DFT results

As measured, NiSi (Pnma) has a volume of 12.09 Å³/atom (diffraction). Within BEEF-vdW, B20 NiSi is found to have a volume of 11.6 Å^3/atom.

Ga2Fe2YC (space group P4/mmm, #123) ((001) biaxial strain, ε = +3%) was studied in PET-OMat-S (machine-learned potential), where its strain energy equals 21.29 meV per atom and its avg. in-plane stress (+ = tension) equals 7.493 GPa.